Simulation summary

[HSE06] (100)-oriented O4TaY surface (Pmn21), 10.6 Å thin film (remark: doubtful: the cells may differ in a second way, such as a distortion that only some of them made, so their differences needn't come from the stated change): theoretical smallest direct gap = 4.458 eV [experimental value: bulk O4TaY (C2/c): band gap 5.0 eV (transmittance)]
[r2SCAN] (001)-oriented Al12Cr surface (Im-3), 3.7 Å thin film: work function = 4.1 eV
[r2SCAN] NiPd3Si4 (Pm), Si_Pd⁰ defect (site 3 of 3), 32-atom supercell, referenced to the pure elements: energy of formation = 2.7 eV
[HSE06+D3(BJ)] Pt3S2Se3Te (Cm), S_Se⁰ defect (site 3 of 3), periodic cell with 27 atoms: electronic density of states near the Fermi level (within about 0.4 eV) = 0.087 states/eV per atom
[revTPSS] SiWO5 (C2/c), Sb substituting for Si, 1 in 4: total spin moment ms of the cell = 1 μ_B, highest spin moment of any atom = 0.158 μ_B
[HSE12] RbCo3O6, (010) film, about 13 Å thick (on the ordered crystal's own axes): theoretical VBM–CBM gap = 0.0 eV
[HSE06] Na3Ca3AlSb4 (P63mc): theoretical widest gap in the density of states around EF = 1.032 eV, theoretical energy gap between occupied and unoccupied states = 1.032 eV
[HSE06] As4Ni3PdTiZr2 (P1), H_i⁰ defect, 33-atom supercell, referenced to the pure elements (remark: doubtful: it includes the strain energy of another functional's geometry): energy of formation = 0.7 eV
[r2SCAN] MnPdTe (R3m), Cd_Mn defect, 1 out of 8: electronic density of states near the Fermi level (within about 0.4 eV) = 0.104 states/eV per atom, DOS spin polarization near EF = -3.22 %, total spin moment ms of the cell = 4.995 μ_B, highest spin moment of any atom = 4.303 μ_B
[PET-OMat-S (machine-learned potential)] Al7GaN4P4 (Cm), V_N⁰ defect (site 1 of 4), 48-atom supercell, referenced to the pure elements: energy of formation = 3.6 eV
[TM] Ca4Mg (I4/m) (remark: doubtful: it includes the strain energy of another functional's geometry): formation energy from the elements = 0.0 eV atom⁻¹
[SevenNet-l3i5 (machine-learned potential)] Mg7Zn (P3m1), V_Mg⁰ defect (site 3 of 3), Mg-rich environment, 72 atoms per supercell: energy of formation = 0.6 eV